Simulation summary

We ran HSE06 on cubic BaCo<sub>2</sub>F<sub>6</sub> (barium cobalt fluoride) (space group Fm-3m, #225) and found that its atomic volume is 14.9 Å^3/atom.
When Sr3LaAl2Ta2O12 (space group P-4m2) is calculated with r2SCAN, the atomic volume is 11.9 Å^3/atom.
We ran r2SCAN on Ba3Ge4 (space group Cmcm) and found that its atomic volume is 32.9 Å^3/atom. Measurements on Ba3Ge4 (Cmmm) find a volume of 31.12 Å³/atom (diffraction).
When trigonal Sr<sub>3</sub>MgBe<sub>5</sub>As<sub>6</sub> (strontium magnesium beryllium arsenide) (space group P31m, #157) is calculated with r2SCANh, the atomic volume is 20.1 Å^3/atom.
When rhombohedral YAuO<sub>2</sub> (yttrium gold oxide) (space group R-3m, #166) is calculated with r2SCAN, the atomic volume is 16.5 Å^3/atom.
When tetragonal intermetallic NiCu<sub>2</sub>Au<sub>5</sub> (space group P4/mmm, #123) is calculated with r2SCAN, the atomic volume is 15.2 Å^3/atom.
When trigonal Zr<sub>3</sub>B<sub>2</sub>CS<sub>2</sub> (space group P3m1, #156) is calculated with r2SCAN, the atomic volume is 15.4 Å^3/atom.
We ran r2SCAN on BaCuMgInSe4 (space group I-4) and found that its atomic volume is 26.9 Å^3/atom.
When Mn4Fe3Ga2 (space group P-1) is calculated with r2SCAN, the atomic volume is 13.4 Å^3/atom.
When monoclinic AgO (silver monoxide) (space group P2<sub>1</sub>/c, #14) is calculated with r2SCAN, the atomic volume is 13.5 Å^3/atom. In experiments on it, the volume is 13.25 Å³/atom (diffraction).
We ran r2SCAN on orthorhombic TlIr<sub>3</sub>O<sub>6</sub> (thallium iridium oxide) (space group Cmcm, #63) and found that its atomic volume is 16.2 Å^3/atom.
We ran r2SCAN on cubic intermetallic ThCu<sub>4</sub>Zn (space group F-43m, #216) and found that its atomic volume is 15.4 Å^3/atom.
We ran HSEsol on monoclinic Cs<sub>12</sub>Ag<sub>5</sub>Bi<sub>6</sub>InBr<sub>36</sub> (space group C2/m, #12) and found that its atomic volume is 35.7 Å^3/atom.
We ran r2SCAN+rVV10 on monoclinic Li<sub>7</sub>Ag<sub>2</sub>As<sub>3</sub> (lithium silver arsenide) (space group Cc, #9) and found that its atomic volume is 14.9 Å^3/atom.
When monoclinic SrLa<sub>4</sub>Al<sub>6</sub>O<sub>16</sub> (strontium lanthanum aluminum oxide) (space group Pm, #6) is calculated with r2SCAN, the atomic volume is 12.0 Å^3/atom.
When tetragonal Sc<sub>3</sub>Co<sub>2</sub>C<sub>3</sub> (scandium cobalt carbide) (space group I4/mmm, #139) is calculated with r2SCAN, the atomic volume is 13.1 Å^3/atom.
When tetragonal Fe<sub>4</sub>Sn<sub>2</sub>B (iron tin boride) (space group I4/mcm, #140) is calculated with r2SCAN, the atomic volume is 14.3 Å^3/atom.
When NaZr2CH2 (space group P-3m1) is calculated with r2SCAN+rVV10, the atomic volume is 13.9 Å^3/atom.
We ran r2SCAN+rVV10 on tetragonal ordered Cd<sub>0.5</sub>Zn<sub>0.5</sub>P<sub>2</sub> (space group P4<sub>1</sub>, #76) and found that its atomic volume is 21.2 Å^3/atom.
When β-indium(II) selenide is calculated with rev-vdW-DF2, the atomic volume is 29.6 Å^3/atom.
We ran r2SCAN on tetragonal K<sub>2</sub>Ca(HF<sub>2</sub>)<sub>4</sub> (space group P4/nnc, #126) and found that its atomic volume is 12.4 Å^3/atom.
We ran r2SCAN+rVV10 on tetragonal Cs<sub>3</sub>Ag<sub>2</sub>H<sub>4</sub>Br<sub>4</sub>F<sub>5</sub> (space group P-42m, #111) and found that its atomic volume is 22.7 Å^3/atom.
When cubic intermetallic Ba<sub>12</sub>Ag<sub>6</sub>Sn (space group Im-3, #204) is calculated with r2SCAN+rVV10, the atomic volume is 40.5 Å^3/atom.
When orthorhombic KBa<sub>7</sub>Ni<sub>9</sub>Ru<sub>3</sub>Zn<sub>4</sub>GeAs<sub>15</sub> (space group Pmm2, #25) is calculated with r2SCAN, the atomic volume is 21.2 Å^3/atom.
When Cu2BeSiTe4 (space group Pc) is calculated with r2SCAN+rVV10, the atomic volume is 24.7 Å^3/atom.
When tetragonal Ba<sub>2</sub>TaGaAs<sub>4</sub> (barium tantalum gallium arsenide) (space group I-4, #82) is calculated with HSE06, the atomic volume is 30.1 Å^3/atom.
We ran r2SCANh on PbCu16In8B7Se31Cl (space group P1) and found that its atomic volume is 21.2 Å^3/atom.
When Er20Ru5RhPt54 (space group I4) is calculated with r2SCAN, the atomic volume is 16.7 Å^3/atom.
We ran r2SCAN on Hf10AuC8S3 (space group C2/m) and found that its atomic volume is 14.8 Å^3/atom.
When Mg27Cd8SnTe36 (space group Pm) is calculated with HSEsol, the atomic volume is 33.3 Å^3/atom.
We ran optB86b-vdW on 1T-platinum(IV) sulfide and found that its atomic volume is 18.3 Å^3/atom. Measurements on it find a volume of 18.26 Å³/atom (diffraction).
We ran PBEsol on tetragonal Na<sub>2</sub>AlThHO<sub>4</sub> (space group I4/mcm, #140) and found that its atomic volume is 11.6 Å^3/atom.